DFT results

Compound; Symmetry; lab value; Method; Volume [Å³/atom]
Sc2RuAl3; P63/mmc; -; r2SCAN; 17.2
Sn3GeO8; Immm; -; r2SCAN; 11.4
PdYGe2; Immm; -; r2SCAN; 19.3
HgAg2SiSe2S2; C2; -; HSE06; 24.2
Bi6TaO12; R-3; -; r²SCAN+rVV10; 15.1
BaSiP2; C2/c; -; r2SCAN; 24.8
Hf2Sn; Pnma; -; r2SCAN; 21.5
CrBaP2O7; P-1; volume = 13.11 Å³/atom (diffraction); r²SCAN+U; 13.2
CuBC4N4; P-43m; -; rev-vdW-DF2; 15.8
pyrochlore Pt2Nd2O7; -; volume = 12.80 Å³/atom (diffraction); HSE06; 12.7
Al4CdAs4Se; R3m; -; r2SCAN; 23.8
Cr2SiO4; Fddd; volume = 10.89 Å³/atom (diffraction); HSE06; 11.1
Bi4Ta2O11; P-1; -; HSE06; 14.7
Ni6TiHf; P63/mmc; -; r2SCAN; 12.0
LiSc3O4; Pm-3m; -; r2SCAN; 10.4
Co3Li3Ge6O16; P21; -; r²SCAN+U; 10.1
Cu2Sr3Ge3; Cmcm; -; r2SCAN; 24.5
OsMn; Pm-3m; -; r2SCAN; 13.4
ZnMg2S3; Cc; -; r²SCAN+rVV10; 21.4
Y4Te7; P-42m; -; r²SCAN+rVV10; 30.0
Ca6MnSc(BO3)6; P-1; -; r²SCAN+U; 10.9
Rb2MnCl6; Fm-3m; volume = 26.45 Å³/atom (diffraction); r2SCAN; 27.0
Mg7Au2Sn; R-3m; -; r2SCAN; 20.7
V2Lu2O7; P-1; -; r²SCAN+U; 13.9
Nb; Im-3m; volume = 18.56 Å³/atom (diffraction); r2SCAN; 18.0
AgTaWO6; Ima2; -; r²SCAN+rVV10; 15.3
NbPt6Ga; Fm-3m; -; r2SCAN; 15.3
Y2SCl2; R-3m; -; r²SCAN+D4; 24.1
Ba2LaAg5S6; C2/m; volume = 23.47 Å³/atom (diffraction); r2SCAN; 24.0
A15 V3Ir; Pm-3n; volume = 13.70 Å³/atom (diffraction); r2SCAN; 13.4
boron subarsenide (B6As); -; -; r2SCAN; 9.2
TaHfC; Pnma; -; r2SCAN; 14.9